crystal & symmetry & case & method & remark & maximum zone-center phonon frequency (no LO-TO splitting) [1/cm] & observed \\
\hline
tetragonal Fe6Zn2BN & P4/mmm & - & MACE-MPA-0 (machine-learned potential) & without LO-TO splitting & 702 & - \\
rhombohedral lithium titanium molybdenum oxide (Li2TiMoO6) & R3 & - & PBE & without LO-TO splitting & 862 & - \\
tin sulfide (SnS) & - & 2D slab, +0.8% uniaxial strain along the shortest lattice vector & PET-OMat-S (machine-learned potential) & without LO-TO splitting & 295 & - \\
β-PtO2 & - & (001) plane strained biaxially by +2.4% & PET-OMat-S (machine-learned potential) & without LO-TO splitting & 632 & unstrained PtO2 (α, P-3m1): highest zone-centre phonon = 560 cm⁻¹ (Eg, highest of Raman-active modes only, Raman scattering) \\
2H-WSe2 & P63/mmc & (0001) plane strained biaxially by +1% & LDA & without LO-TO splitting & 307 & unstrained WSe2 (P63/mmc): highest zone-centre phonon = 310 cm⁻¹ (resonant Raman scattering) \\
SiC & P-6m2 & +2.4% biaxial strain in the (0001) plane & GFN1-xTB (tight binding) & without LO-TO splitting & 768 & unstrained SiC (3-layer polytype, F-43m): highest zone-centre phonon = 795 cm⁻¹ (Raman) \\
orthorhombic hafnium vanadium silicide (HfVSi2) & Pmmm & - & r²SCAN & without LO-TO splitting & 395 & - \\
orthorhombic Ag-Sn compound AgSn3 & Cmmm & - & SevenNet-l3i5 (machine-learned potential) & without LO-TO splitting & 96 & - \\
2H-WSSe & - & - & PET-OMat-S+D3(BJ) (machine-learned potential) & without LO-TO splitting & 419 & WSSe (Janus 2H-type monolayer, P3m1): highest zone-centre phonon = 423 cm⁻¹ (monolayer, 10 K, Raman) \\
Th2BiN2 & I4/mmm & at 1 GPa & PET-OMat-S (machine-learned potential) & without LO-TO splitting & 543 & - \\
orthorhombic TaNb2AsO10 & Amm2 & - & PBE & without LO-TO splitting & 962 & - \\
cubic Sc3BSn & Pm-3m & - & BLYP & without LO-TO splitting & 442 & - \\
rhombohedral K4PCl & R-3m & - & LDA & doubtful: it relaxed to a cell whose proportions differ from the given one's by over 8%; without LO-TO splitting & 239 & - \\
zinc-blende ZnS & - & (001) plane strained biaxially by +1.5% & Stillinger-Weber (force field) & without LO-TO splitting & 470 & unstrained ZnS (F-43m): highest zone-centre phonon = 276.9 cm⁻¹ (inelastic neutron scattering at room temperature) \\
rhombohedral gallium zinc indium oxide (GaZnInO4) & R3m & - & SevenNet-0 (machine-learned potential) & without LO-TO splitting & 593 & - \\
MnFe2Co2 & Fmmm & - & MEAM (force field) & without LO-TO splitting & 282 & - \\
hexagonal beta-CuCNS & - & - & PET-MAD-S 1.6 (machine-learned potential) & without LO-TO splitting & 2005 & CuCNS (3-layer polytype, R3m): highest zone-centre phonon = 2173 cm⁻¹ (powder, Raman) \\
tetragonal Ga3NAs2 & I-4m2 & - & CHGNet 0.3.0 (machine-learned potential) & without LO-TO splitting & 288 & - \\
rock-salt TiN & - & - & PBEsol & without LO-TO splitting & 536 & - \\
BiSbSe3 & - & 2D slab, strained +2% along both in-plane axes & MACE-MPA-0 (machine-learned potential) & without LO-TO splitting & 210 & - \\
cubic K2GaBO4 & F-43m & at 7.5 gigapascals & r²SCAN & without LO-TO splitting & 1123 & - \\
trigonal magnesium tin nitride (MgSnN2) & P3m1 & - & RPBE & without LO-TO splitting & 623 & - \\
marcasite-type RuAs2 & Pnnm & +0.75% uniaxial strain along [010] & PBEsol & without LO-TO splitting & 302 & - \\
zinc-blende GaP & F-43m & +3% [110]/[001] shear strain & GFN1-xTB (tight binding) & without LO-TO splitting & 310 & unstrained GaP (zinc blende, F-43m): highest zone-centre phonon = 367.3 cm⁻¹ (300 K, Raman scattering) \\